Computed values

At the PET-MAD-S 1.6 (machine-learned potential) level, ZnS (P6_3mc) (+0.75% uniaxial strain along [1-100]) shows an average volume per atom of 19.6 Å3/atom. As measured, unstrained ZnS (16-layer polytype, P63mc) has a volume of 19.78 Å³/atom (diffraction).

At the PBEsol level, AuSmGe (Cmc2_1) (-2% biaxial strain in the (0001) plane) shows an average volume per atom of 21.8 Å3/atom.

According to vdW-DF-C09, Ta2CaO6 (C2/m) has an average volume per atom of 13.6 Å3/atom. Experimentally, Ta2CaO6 (Pnma) has a volume of 12.41 Å³/atom (diffraction).

At the r²SCAN level, chalcopyrite CuBSe2 (I-42d) shows an average volume per atom of 16.9 Å3/atom.

At the r²SCAN level, orthorhombic Cr2B (+2.4% biaxial strain in the (001) plane) shows an average volume per atom of 9.6 Å3/atom. In experiments on unstrained Cr2B (I4/mcm), the volume is 9.67 Å³/atom (diffraction).

According to r²SCAN+rVV10, pyrite-type PtN2 (-1% biaxial strain in the (111) plane) has an average volume per atom of 9.2 Å3/atom.

At the PBEsol level, Ag2CuLiCl4 (Pmm2) shows an average volume per atom of 22.1 Å3/atom.

At the PBEsol level, Ni7LaO12 (Im-3) (at 6 GPa) (remark: doubtful) shows an average volume per atom of 8.9 Å3/atom.

According to r²SCAN, Co5Ir2Pt3 (P3m1) (+0.75% biaxial strain in the (0001) plane) has an average volume per atom of 13.3 Å3/atom.

According to BEEF-vdW, Lu2GeO2 (I4/mmm) has an average volume per atom of 18.5 Å3/atom.

According to PBEsol, InNi3 (P6_3/mmc) (+4.5% biaxial strain in the (0001) plane) has an average volume per atom of 13.2 Å3/atom.

At the r²SCAN level, Ga5AlP4Sb2 (Pmm2) shows an average volume per atom of 22.9 Å3/atom.

At the PET-OMat-S (machine-learned potential) level, CoTa (R-3m) shows an average volume per atom of 14.7 Å3/atom.

According to HSE06, GaPt8Ge2 (Immm) has an average volume per atom of 15.3 Å3/atom.

According to OFR2, Rh3Co (Pm-3m) (+1.5% uniaxial strain along [110]) has an average volume per atom of 13.1 Å3/atom.

According to PBEsol, Lu2S3 (Pnma) has an average volume per atom of 19.6 Å3/atom.